Simulation summary

Crystal  Symmetry  System  experiment  Method  Remark  Highest phonon wavenumber at q = 0 (without LO–TO splitting) [cm-1]
SnGe2S3  I4/mmm  -  -  DFT-LDA  without LO-TO splitting  228
3C-gallium(III) phosphide  -  +2% (110) biaxial strain  unstrained GaP (zinc blende, F-43m): highest zone-centre phonon 367.3 cm⁻¹ (300 K, Raman scattering)  DFT (PBEsol)  without LO-TO splitting  349
AuMnSn  F-43m  -  -  PET-OMat-S (machine-learned potential)  without LO-TO splitting  152
AgBiO2  R-3m  +0.5% (0001) biaxial strain  -  DFT (PBE)  without LO-TO splitting  521